Calculations on Pt4Te3S (I-42m) with PET-OMAD-S (machine-learned potential) yield a G_VRH of 13.34 GPa, a Young's modulus (Voigt–Reuss–Hill average) of 38.18 GPa, a frequency of the highest optical mode at Γ in the computed cell of 321.0 cm^-1 and a Poisson's ratio (Voigt–Reuss–Hill average) of 0.430.

With PBE, we obtain for rock-salt LiBr (Fm-3m) a G_VRH of 16.13 GPa, a Young's modulus (Voigt–Reuss–Hill average) of 40.03 GPa, an elastic modulus C11 of 42.25 GPa, an elastic modulus C12 of 17.47 GPa, an elastic modulus C44 of 19.24 GPa and a frequency of the highest optical mode at Γ in the computed cell of 169.2 cm^-1. Experimentally, LiBr (Fm-3m) has a shear modulus of 15.02 GPa (NaCl structure, polycrystal, 298 K, Voigt-Reuss-Hill average of single-crystal constants, from single-crystal elastic constants), a Young's modulus of 37.67 GPa (NaCl structure, polycrystal, 298 K, Voigt-Reuss-Hill average of single-crystal constants, from single-crystal elastic constants), a C11 of 39.37 GPa (NaCl structure, single crystal, 298 K, adiabatic, ultrasonic), a C12 of 18.8 GPa (single crystal, 298 K) and a C44 of 19.1 GPa (rock salt, single crystal).

With PBEsol, we obtain for SiSn (P-6m2) a G_VRH of 37.20 GPa, a Young's modulus (Voigt–Reuss–Hill average) of 92.84 GPa, an elastic modulus C11 of 119.1 GPa, an elastic modulus C12 of 37.51 GPa, an elastic modulus C13 of 25.28 GPa and an elastic modulus C33 of 138.3 GPa.

Calculations on pyrite-type RuSe2 (pressure: 4.5 GPa) with PBEsol yield a G_VRH of 108.3 GPa, a Young's modulus (Voigt–Reuss–Hill average) of 271.4 GPa, an elastic modulus C11 of 379.9 GPa, an elastic modulus C12 of 84.56 GPa, an elastic modulus C44 of 87.83 GPa and a Poisson's ratio (Voigt–Reuss–Hill average) of 0.253.

With PET-OMAD-S (machine-learned potential), we obtain for the cobalt nickel silicide CoNi3Si8 (Pm-3m) a G_VRH of 70.26 GPa, a Young's modulus (Voigt–Reuss–Hill average) of 184.5 GPa, a frequency of the highest optical mode at Γ in the computed cell of 421.6 cm^-1, a mixing energy relative to CoSi2 and NiSi2 in the Fm-3m structure of -35.33 meV atom⁻¹, a Poisson's ratio (Voigt–Reuss–Hill average) of 0.313 and a longitudinal sound velocity vl (polycrystalline) of 7.212 km/s.

With PBEsol, we obtain for B2AlN3 (P3m1) a G_VRH of 190.2 GPa, a Young's modulus (Voigt–Reuss–Hill average) of 467.7 GPa, an elastic modulus C11 of 563.5 GPa, an elastic modulus C12 of 153.5 GPa and an elastic modulus C13 of 97.75 GPa.

Calculations on half-Heusler TiCoAs with PBEsol yield a G_VRH of 97.25 GPa, a Young's modulus (Voigt–Reuss–Hill average) of 247.4 GPa, an elastic modulus C11 of 303.7 GPa, an elastic modulus C12 of 119.3 GPa and an elastic modulus C44 of 100.8 GPa.

With PBEsol, we obtain for B2NP (P-4m2) a G_VRH of 214.7 GPa, a Young's modulus (Voigt–Reuss–Hill average) of 492.2 GPa, an elastic modulus C11 of 515.9 GPa, an elastic modulus C12 of 40.21 GPa and an elastic modulus C13 of 118.7 GPa.

With PBEsol, we obtain for ferroelectric LiTaO3 (R3c) a G_VRH of 91.36 GPa, a Young's modulus (Voigt–Reuss–Hill average) of 222.6 GPa, an elastic modulus C11 of 236.0 GPa, an elastic modulus C12 of 51.83 GPa, an elastic modulus C13 of 86.19 GPa and an elastic modulus C33 of 275.7 GPa. As measured, it has a shear modulus of 92.02 GPa (trigonal, 298 K, Hill average of single-crystal elastic constants), a Young's modulus of 200 GPa (approximate value), a C11 of 228 GPa (single crystal, 298 K, constant electric field), a C12 of 46.53 GPa (296 K, ultrasonic velocities), a C13 of 80 GPa (single crystal, 298 K, constant field) and a C33 of 275 GPa (single crystal, 298 K).

Calculations on the sodium mercury oxide Na2HgO2 (I4/mmm) with PBEsol yield a G_VRH of 22.75 GPa, a Young's modulus (Voigt–Reuss–Hill average) of 58.82 GPa, an elastic modulus C11 of 76.12 GPa, an elastic modulus C12 of 18.92 GPa and an elastic modulus C13 of 22.95 GPa.

Calculations on intermetallic CaMg2Bi2 (P-3m1) (pressure: 2 GPa) with PET-OMAD-S (machine-learned potential) yield a G_VRH of 26.88 GPa, a Young's modulus (Voigt–Reuss–Hill average) of 67.45 GPa, an elastic modulus C11 of 83.61 GPa, an elastic modulus C12 of 32.46 GPa, an elastic modulus C13 of 27.61 GPa and an elastic modulus C33 of 72.04 GPa.

With PBEsol, we obtain for chalcopyrite AgAlSe2 (I-42d) a G_VRH of 18.28 GPa, a Young's modulus (Voigt–Reuss–Hill average) of 49.93 GPa, an elastic modulus C11 of 80.57 GPa, an elastic modulus C12 of 54.77 GPa and an elastic modulus C13 of 54.08 GPa.

With PET-OMat-S (machine-learned potential), we obtain for BGaP2 (P-4m2) a G_VRH of 75.82 GPa, a Young's modulus (Voigt–Reuss–Hill average) of 185.1 GPa, an elastic modulus C11 of 214.8 GPa, an elastic modulus C12 of 39.45 GPa, an elastic modulus C13 of 69.55 GPa and an elastic modulus C33 of 208.7 GPa.

Calculations on the scandium aluminum phosphide ScAlP2 (P3m1) with PET-MAD-S 1.6 (machine-learned potential) yield a G_VRH of 17.06 GPa, a Young's modulus (Voigt–Reuss–Hill average) of 47.44 GPa, an elastic modulus C11 of 103.3 GPa, an elastic modulus C12 of 52.27 GPa, an elastic modulus C13 of 55.26 GPa and an elastic modulus C33 of 119.0 GPa.

With PBEsol, we obtain for Li4Br3Cl (Pm-3m) a G_VRH of 19.93 GPa, a Young's modulus (Voigt–Reuss–Hill average) of 49.01 GPa, a frequency of the highest optical mode at Γ in the computed cell of 240.1 cm^-1, a mixing energy relative to LiCl and LiBr in the Fm-3m structure of 10.91 meV atom⁻¹, a Poisson's ratio (Voigt–Reuss–Hill average) of 0.229 and a longitudinal sound velocity vl (polycrystalline) of 4.137 km/s.

Calculations on Nb3Mo (Fm-3m) with PET-OMAD-S (machine-learned potential) yield a G_VRH of 36.65 GPa, a Young's modulus (Voigt–Reuss–Hill average) of 102.7 GPa, a frequency of the highest optical mode at Γ in the computed cell of 239.4 cm^-1, a mixing energy relative to Mo and Nb in the Im-3m structure of -51.19 meV atom⁻¹, a Poisson's ratio (Voigt–Reuss–Hill average) of 0.400 and a longitudinal sound velocity vl (polycrystalline) of 4.891 km/s.